DFT results

Formula  Space group  Case  observed  Method  Remark  Result
LiTiPdGa  F-43m  -  -  AM05  -  average volume per atom 13.9 A^3/atom
AgNiSn  P4_2/mmc  -  -  AM05  -  near-Fermi-level density of states (DOS, window half-width ≈ 0.2 eV) 0.458 states/eV per atom
Ca4ZnCdAs4  Cm  -  -  PBEsol  -  calculated electronic band gap 0.89 eV
BaSrCaSeO6  F-43m  -  -  DD-r2SCANH  -  calculated electronic band gap 5.74 eV
cubic BaZrO3  Pm-3m  applied [110]–[001] shear of +1.5%  unstrained BaZrO3 (cubic perovskite, Pm-3m): band gap 4.8 eV (powder, UV-visible spectroscopy)  HISS+SOC  -  calculated electronic band gap 5.39 eV
MgAg2SiS4  P-42m  -  -  PBEsol  -  heat of formation -0.64 eV per atom
hexagonal ZnTe  P6_3mc  (10-10) plane strained biaxially by -2.4%  unstrained ZnTe (P63mc): volume 27.59 Å³/atom (diffraction)  vdW-DF3-opt1  -  average volume per atom 27.4 A^3/atom
Pb2SeTe  R-3m  (0001) plane strained biaxially by -3%  -  CHGNet 0.3.0 (machine-learned potential)  -  average volume per atom 32.2 A^3/atom
InAl2P3  I-4m2  +3% [001] uniaxial strain, lateral dimensions fixed  -  DSH  -  calculated direct band gap 2.703 eV
SrZnO2  Pnma  pressure: 8 GPa  SrZnO2 (Pnma): band gap 3.95 eV (nanostructure, optical absorption edge)  B3LYP  -  calculated direct band gap 4.355 eV
MgHfRhGa  F-43m  -  -  r2SCAN  without LO-TO splitting  highest-frequency Γ mode without LO–TO splitting 276 cm-1
Cu5Sn  C2  -  -  mBEEF  -  heat of formation 0.00 eV per atom
YSc2In3Te4S2  C2  -  -  r2SCAN  doubtful: the cell and its end members may not have kept one structure  excess enthalpy over a mechanical mixture of C2/m YSc2In3Te6 and C2/m YSc2In3S6 9.519 meV per atom
Mg3Pd2Ag3  P-62m  -  -  TPSS  doubtful: it includes the strain energy of another functional's geometry  heat of formation -0.34 eV per atom
MgZnSnO4  Imma  -  -  r2SCAN  -  lattice parameter a 6.007 angstrom; cell length b 6.220 angstrom; lattice constant c 8.586 angstrom; D_calc 5.639 g/cm3; mean nearest-neighbour distance 2.015 angstrom; average distance from Sn to its 6 nearest neighbors 2.074 angstrom
In2Ga2PAs3  R3m  +3% biaxial strain in the (10-10) plane, other dimensions held  -  r2SCAN  -  mean nearest-neighbour distance 2.534 angstrom; shortest In nearest-neighbour distance 2.615 angstrom; d_max from In to its first coordination shell 2.712 angstrom
Co2Al2Si  P-3m1  +2% [0001] uniaxial strain, lateral dimensions fixed  -  HSE06  -  lowest Γ-point phonon frequency excluding acoustic modes (imaginary reported as negative) 234.7 cm-1
Ti2WNi  P4/mmm  -  -  PBEsol  -  compression modulus 185 GPa
CoAl5  P4/mmm  -  -  MACE-MPA-0 (machine-learned potential)  -  compression modulus 98 GPa
Cu2GeS2Te  Cm  -  -  PBE0-1/3+SOC  -  average volume per atom 21.2 A^3/atom
Mg4ZnO5  Immm  pressure: 6 GPa  -  r2SCAN  -  d_max from Mg to its first coordination shell 2.085 angstrom; change in cell volume -3.166 %
P  Amm2  (001) plane strained biaxially by -2%  unstrained P (Cmce): electron mobility 220 cm²/(V s) (polycrystal, 295 K, Hall mobility, Hall effect), hole mobility 350 cm²/(V s) (polycrystal, 295 K, Hall mobility, Hall effect)  PBEsol on HSE06 bands + spin-orbit coupling  -  orientation-averaged electron mobility at room temperature 186.7 cm² V⁻¹ s⁻¹; electron mobility (strain-plane average, 300 K) 195.8 cm² V⁻¹ s⁻¹; electron mobility perpendicular to the strained plane at room temperature 168.3 cm² V⁻¹ s⁻¹; μ_h (300 K, directional average) 135.2 cm² V⁻¹ s⁻¹; average μ_h in the strain plane at room temperature 110.6 cm² V⁻¹ s⁻¹; hole mobility perpendicular to the strained plane at room temperature 184.6 cm² V⁻¹ s⁻¹
Ba2CoZnO2Se2  P3m1  -  -  HSE06  not the ground state  total magnetic moment per atom 0.38 μ_B/atom
Sn2Ge3  Imm2  -  -  HSE06  -  heat of formation 0.06 eV per atom